Crystal, Symmetry, System, Functional, Remark, Result, measured
CsOH, Pnma, -, PBE0, -, net spin moment 0.00 Bohr magnetons per atom, -
BaRu3C, Pm-3m, -, DFT-r2SCAN, -, net spin moment 0.00 Bohr magnetons per atom, -
Tl-doped SnS (10^19.2 cm⁻³) grown at 650 °C with an anion share of 1, -, -, VASP (PBEsol with hybrid band edges), -, log10 of the p-type carrier density in 1/cm³ 19.79; log₁₀ of the concentration of compensating charges in cm⁻³ 14.36, -
W2CO2(11-23) slab, P-6m2, -, DFT-r2SCAN, -, surface energy σ 3.08 J/m^2, -
IrGeAs, Pmn2_1, -, DFT-r2SCAN, -, average volume per atom 17.1 Å³ per atom, -
Cs2PbCl6, Fm-3m, -, r2SCAN+rVV10, -, E_f -1.69 eV/atom, -
"Si: silicon with 1 F and 2 Si added, structure ef6394", -, -, our DFT code (PBEsol), -, E − E_initial -0.76 eV, -
Hg(BF4)F, C2/c, -, DFT-r2SCAN, -, E_f -2.44 eV/atom, -
Li5TeI3(0001) slab, P-3m1, another cut, r2SCAN+rVV10, -, surface energy σ 0.08 J/m^2, -
LiBiF6, R-3, -, r2SCAN+rVV10, -, average electron effective mass 1.29 m_e, -
delafossite AgAlO2, R-3m, -, DFT-r2SCAN, -, E_f -2.19 eV/atom, -
B-doped diamond (C) with N_B = 10^20 cm⁻³ and T_growth = 1700 °C, -, -, VASP (PBEsol with hybrid band edges), "in holes, at the solubility limit", log10 of the doping limit in cm⁻³ 17.76, -
"zb-AlGaN2 layer (thickness d = 20 µm, doping N = 5.5 × 10¹⁵ cm⁻³)", -, -, DFT-PBEsol, -, energy above the parent binary compounds 16.0 meV atom⁻¹, -
LaThNi4, P4/nmm, H_i defect, DFT-PBEsol, -, H–host binding energy for a single guest atom 0.79 eV; V(host + one H atom) − V(host) 7.9 Å^3; change in total magnetic moment of the cell on adding one H atom 0.00 μB, -
PbThSe3, Pnma, -, r2SCAN+rVV10, -, net spin moment 0.00 Bohr magnetons per atom, -
BaHfN2, P4/nmm, -, DFT-PBEsol, -, E_f -1.44 eV/atom, -
Sn2SiO4, C2/c, -, r2SCAN+rVV10, -, E_f -2.07 eV/atom, -
"SiC: 4H-SiC with 3 C, 1 P and 1 H added, and 1 Si removed, in charge state +1, structure a50b7a", -, -, our DFT code (PBEsol), -, E − E_initial 1.52 eV, -
WC-type MoN, -, -, r2SCAN+rVV10, -, net spin moment 0.00 Bohr magnetons per atom, -
BaSrCu2(0001) slab, P6_3mc, -, r2SCAN+rVV10, -, surface energy σ 0.35 J/m^2, -
Th5O6Se4, I4/mmm, La_Th defect, a hydrogen-like model (on r2SCAN's band mass), -, acceptor ionization energy 0.02 eV; depth of the deepest CTL from the closest band edge 0.02 eV, -
TlYO2Br2, Pmmn, -, r2SCAN+rVV10, -, net spin moment 0.00 Bohr magnetons per atom, -
PdHg2(111) slab, P4/mmm, -, DFT-r2SCAN, -, surface energy σ 0.66 J/m^2, -
PrBiOSe2, P4/nmm, -, r2SCAN+rVV10, -, E_f -1.87 eV/atom, -
CdCl2, R-3m, -, "a hybrid's calculation of manganese's light (HSE06 ΔSCF on r2SCAN+U's structure, scaled to measurement)", -, E_em(Mn²⁺) 1.89 eV, -
"CuAlS2 doped to 10^18.8 cm⁻³ with nitrogen and prepared at a growth temperature of 650 °C, a copper share of 1 and an anion share of 1", -, -, VASP (PBEsol), -, E_A − E_V 0.215 eV; dopant supersaturation 1.04 eV, -
frankdicksonite (BaF2), -, -, DFT-r2SCAN, -, ρ_calc 4.90 g/cm^3; decomposition energy ΔE_d (compound minus competing phases) -848 meV atom⁻¹; energy of cohesion 5.45 eV/atom, "density 4.88 g/cm³ (single crystal), cohesive energy 5.297 eV per atom"
Cs2Li3F5, P321, -, DD-r2SCANH with spin-orbit coupling, -, DD-r²SCANH E_g(min. direct) − E_g(fundamental) 0.25 eV, -
LiInGeO4, P4_122, -, r2SCAN+rVV10, -, average electron effective mass 0.34 m_e, -
Ti2CuCd, P4mm, -, DFT-r2SCAN, -, average volume per atom 16.4 Å³ per atom, -
CsSr4Ge5, Cmcm, -, DFT-PBE, -, E_f -0.52 eV/atom, -
Rb2TeI6, Fm-3m, -, r2SCAN+rVV10, -, ρ_calc 4.54 g/cm^3; decomposition energy ΔE_d (compound minus competing phases) 11 meV atom⁻¹; energy of cohesion 2.31 eV/atom, -